First-principles data

At the DFT-PBEsol level, rhombohedral ScIn2AlO6 (R3, no. 146) (+1% uniaxial strain along [0001]) shows a cell volume per atom of 11.2 Å³ per atom.
At the PET-MAD-S 1.6 (machine-learned potential) level, orthorhombic TaTi3Si4 (Pmmm, no. 47) (-2% uniaxial strain along [001]) shows a cell volume per atom of 14.7 Å³ per atom.
At the DFT-PBE level, Mg2HfSnO6 (Fm-3m) (at 4.5 GPa) shows a cell volume per atom of 13.0 Å³ per atom.
At the GFN1-xTB (tight binding) level, hcp ruthenium metal (+1.5% biaxial strain in the (10-10) plane) shows a cell volume per atom of 14.4 Å³ per atom. Experiment gives unstrained Ru (P63/mmc) a volume of 13.57 Å³/atom (diffraction).